Within LAK, HfGeO₄ [Cmmm] is found to have an onset of strong absorption (10 per μm) of 5.764 eV, a reflectance at 589 nm of 11.93 %, a refractive index at 589 nm of 2.055, an extinction coefficient at 589 nm of 0.000, a refractive index at 193 nm of 2.844 and an extinction coefficient at 193 nm of 0.644. Nb₄Mo₃Ru [Pmmm] (+2% biaxial strain in the (001) plane) was studied in PET-OMat-S (machine-learned potential), where its volume equals 17.0 Å³/atom. CGe13Si2 [P3m1] (+2% biaxial strain in the (0001) plane) was studied in rMS-RPBEl, where its density of states within about 0.4 eV of the Fermi level equals 0.066 states/eV per atom. Rn [Im-3m] (at 6 GPa) was studied in r²SCAN+D3(BJ), where its volume equals 43.4 Å³/atom. Ti3Si [Fm-3m] was studied in HSE06 hybrid DFT, where its elastic constant C44 equals 86.95 GPa, its largest spin moment on one atom equals 1.512 μB, its Poisson's ratio (Hill average) equals 0.313, its longitudinal speed of sound in a polycrystal equals 6.889 km/s, its transverse speed of sound in a polycrystal equals 3.592 km/s and its elastic Debye temperature equals 480.9 K. Pd₃Te₈ [R-3] (+1.6% uniaxial strain along [0001]) was studied in mTASK, where its calculated band gap equals 0.00 eV. Pd₅Sn [Pmmn] was studied in DFT-LDA (remark: doubtful: it includes the strain energy of another functional's geometry), where its energy of formation equals -0.35 eV/atom. Within DFT (PBEsol), In₄GeSb₂Se [I-42m] is found to have a lowest optical phonon at the zone centre (negative if imaginary) of 37.83 cm⁻¹. MgHg₃Se₂Te₂ [Cmm2] was studied in PET-MAD-S 1.6 (machine-learned potential) (remark: without LO-TO splitting), where its top optical phonon equals 276 cm-1. NaNbWO₆ [P-42₁m] (+0.5% biaxial strain in the (001) plane) was studied in HSE06 hybrid DFT, where its calculated smallest direct gap equals 3.915 eV, its energy relative to the unstrained cell equals 0.457 meV/atom and its mean in-plane stress, positive in tension equals 1.447 GPa. Within CHGNet 0.3.0+D3(BJ) (machine-learned potential), Mo₃Se₄Te₂ [P3m1] is found to have a volume of 21.5 Å³/atom. Hg₂Zn₅Se₇ [I-4m2] was studied in SCAN+rVV10, where its hole mass (harmonic mean over directions) equals 0.209 m_e. Within DFT (PBEsol), CoPd₃ [Pmmn] (on the lattice of CoNi3) is found to have a density of states within about 0.2 eV of the Fermi level of 0.899 states/eV per atom, a spin polarisation near the Fermi level of -57.93 % and a largest spin moment on one atom of 1.850 μB. When unstrained CoPd3 (alloy, Fm-3m) is measured, the ordered moment is 2 μB (for Co, neutron diffuse scattering). Within SCAN, CaBi₂NbO₆ [R3] is found to have a density of states within about 0.2 eV of the Fermi level of 0.212 states/eV per atom. K₂MgCoH₆ [P-3m1] (at 5 GPa) was studied in r2SCAN meta-GGA, where its volume equals 11.8 Å³/atom. Within vdW-DF3-opt2, BeAg2HfS4 [I-42m] is found to have a volume of 20.9 Å³/atom. Ca₃HgO [Pm-3m] was studied in r²SCAN-L, where its density of states within about 0.2 eV of the Fermi level equals 0.572 states/eV per atom. B₄SbAs₃ [P-43m] was studied in GFN1-xTB (tight binding), where its bulk modulus equals 146 GPa. Within HSE06+D3, S [Cmme] is found to have a calculated band gap of 1.84 eV. Experiment gives S (Fddd) a band gap of 2.65 eV (298 K). Sc4SiTe3 [Pm-3m] was studied in r2SCAN meta-GGA, where its Poisson's ratio (Hill average) equals 0.252, its longitudinal speed of sound in a polycrystal equals 5.071 km/s, its transverse speed of sound in a polycrystal equals 2.920 km/s and its elastic Debye temperature equals 333.4 K. Within MACE-MPA-0+D3(BJ) (machine-learned potential), AuCl₃ [P2₁/c] (at 2 GPa) is found to have a volume of 23.7 Å³/atom. Measurements on AuCl3 (P21/c) at ambient pressure find a volume of 26.81 Å³/atom (diffraction). L12 Pt₃Ge was studied in DFT (PBEsol), where its volume equals 15.0 Å³/atom. Pb6Ge3Si5 [R3m] was studied in HSE06 hybrid DFT, where its calculated band gap equals 0.00 eV. Within r²SCAN+SOC, KPrS₂ [R-3m] is found to have a density of states within about 0.2 eV of the Fermi level of 0.971 states/eV per atom, a largest spin moment on one atom of 1.903 μB and a largest orbital moment on one atom, in size of 0.520 μB. Within r2SCAN meta-GGA, LiMg₃Hf₄Co₆ [Pm] is found to have an energy of formation of 0.10 eV/atom. Within r2SCAN meta-GGA, Ba₃IrO₆ [C2/m] is found to have a volume of 16.9 Å³/atom. Within HSE06 hybrid DFT, In3Al2PSb4 [C2] (+3% biaxial strain in the (001) plane) is found to have a volume of 31.5 Å³/atom. Nb₂MoO₈ [Cmm2] was studied in r2SCAN meta-GGA, where its volume equals 14.0 Å³/atom. La₂MnAlO₆ [R-3] was studied in DFT (PBEsol), where its density of states within about 0.2 eV of the Fermi level equals 0.305 states/eV per atom, its spin polarisation near the Fermi level equals 99.86 % and its largest spin moment on one atom equals 3.320 μB. Within DD-PBE0, Sr5Bi2OTe [P4/mmm] (at 3 GPa) is found to have a calculated smallest direct gap of 1.091 eV. PdO₂F₂ [P-1] was studied in PBEsol+DMFT, where its calculated band gap equals 1.47 eV. Within SevenNet-l3i5 (machine-learned potential), NaCd₂InS₄ [Amm2] is found to have an energy relative to the I-42m order of 67.61 meV/atom.